Simulation summary

- SrCaSi (F-43m), (110) surface, slab thickness = 12.9 Å: rSCAN ionization potential (IP) 3.27 eV
- D03 Fe<sub>3</sub>Ga: GGA-PBEsol a-axis length 5.668 Å; vs lab value: a = 5.812 Å